Simulation summary

Task: estimate the MACE-MPA-0+D3(BJ) (machine-learned potential) result for TiSn4S10 (space group P-3m1).
Answer: min. optical phonon freq. at Γ (imag. as negative) 18.20 1/cm

Task: estimate the vdW-DF-C09 result for alpha-trisilicon tetranitride (space group P31c).
Answer: volume 11 Å^3/atom
When it is measured, the volume is 10.49 Å³/atom (diffraction).